When NbSiC2 (space group R3m) (shear strain of +5.4% between the [11-20] and [1-100] directions) is calculated with SevenNet-l3i5 (machine-learned potential), the energy relative to the unstrained structure is 10.23 meV/atom and the shear stress τ is 4.886 GPa.
When HfWC2 (space group Pmm2) is calculated with PBEsol, the N(E) within ~0.2 eV of EF is 0.732 states/eV per atom and the average band velocity magnitude at EF is 3.026 10⁵ m/s.
We ran revTPSS on CsSb (space group P63/mmc) (remark: doubtful: it includes the strain energy of another functional's geometry) and found that its E_form is 0.60 eV atom⁻¹.
When CO2 (space group P42/mnm) is calculated with r2SCAN, the E − E(P6422) is 801.7 meV/atom.
When Y2InGaO6 (space group R3) is calculated with rSCAN (remark: doubtful), the reciprocal of the direction-averaged inverse hole effective mass is 2.590 m₀.
We ran PBE on RhAl3 (space group Pm-3m) (+2% strain applied along the [111] axis) and found that its volume is 14.6 A^3/atom.
We ran PBEsol on CaHgBi (space group P-62m) and found that its volume is 28.9 A^3/atom.
Experimentally, AlSb (cubic, F-43m) has an electronic permittivity of 9.88. When wurtzite aluminum antimonide is calculated with PBE+D2 (remark: doubtful), the average ε∞ is 11.47.
When CsHgIBr2 (space group P4/mmm) is calculated with r2SCAN+D3(BJ) (remark: doubtful: it includes the strain energy of another functional's geometry), the E_form is -1.29 eV atom⁻¹.
As measured, GeS0.25Se0.75 (alloy, Pnma) has a band gap of 1.27 eV (nanostructure, diffuse reflectance). We ran HSE06@PBE on Ge4SSe3 (space group Pm) (-0.5% uniaxial strain along [001]) and found that its theoretical E_gap is 1.26 eV.
We ran HSEsol on LaBiAl2O6 (space group P42/mcm) (remark: doubtful: it includes the strain energy of another functional's geometry) and found that its energy difference ΔE with respect to the I-42m ordered configuration is 3.535 meV/atom.
When TiN (titanium nitride) (using the VN cell parameters) is calculated with r2SCAN, the mean nearest-neighbour distance is 2.053 Å and the ⟨dNN⟩ (Ti site, 6-fold coordination) is 2.053 Å.
When ZnNi3O4 (space group R-3m) (-2% (0001) biaxial strain) is calculated with PET-OMat-S (machine-learned potential), the volume is 9.4 A^3/atom.
We ran MEAM (force field) on Mn3FeNi12 (space group P4/mmm) (+3% (001) biaxial strain) and found that its volume is 11.6 A^3/atom.
We ran PBE+D3(BJ) on beta-NaS (space group P63/mmc) (at 6 GPa) and found that its CBM effective mass is 0.57 m₀.
We ran PET-OMAD-S (machine-learned potential) on TaNbP2 (space group C2) and found that its shear modulus (VRH average) is 100.3 GPa, its Hill Young's modulus EH is 255.7 GPa, its polycrystalline Poisson's ratio ν (Hill average) is 0.275, its isotropic aggregate VP is 5.992 km/s, its transverse wave speed cT in a polycrystalline solid is 3.340 km/s and its Debye temperature from elastic constants is 444.0 K.
We ran PBE on Ti4WC5 (space group R-3m) (+1% strain applied along the [0001] axis) and found that its theoretical E_gap is 0.00 eV.
We ran r2SCAN on In6SbAs2P3 (space group P31m) (+2% (0001) biaxial strain) and found that its energy relative to the unstrained structure is 8.625 meV/atom and its direction-averaged in-plane stress σip (positive for tension) is 2.382 GPa.
We ran revPBE on HfNb3N4 (space group R-3m) and found that its N(E) within ~0.2 eV of EF is 0.397 states/eV per atom.
We ran PBE on ZrTiN2 (space group R-3m) and found that its N(E) within ~0.2 eV of EF is 0.409 states/eV per atom and its average band velocity magnitude at EF is 6.647 10⁵ m/s.
When SrTiNi2P2 (space group R3m) is calculated with vdW-DF-cx, the N(E) within ~0.2 eV of EF is 0.381 states/eV per atom.
We ran PET-OMat-S (machine-learned potential) on Li2VSe2 (space group P-4m2) and found that its shear modulus (VRH average) is 11.08 GPa, its Hill Young's modulus EH is 29.53 GPa, its second-order elastic constant C11 is 45.79 GPa, its second-order elastic constant C12 is 29.83 GPa, its second-order elastic constant C13 is 19.61 GPa and its second-order elastic constant C33 is 38.56 GPa.
When MgCuSe2 (space group P3m1) (shear strain of +1.5% between the [11-20] and [0001] directions) is calculated with PW91, the theoretical E_gap is 0.00 eV.
When Ni6SbS2 (space group I4mm) is calculated with r2SCAN, the volume is 13.1 A^3/atom.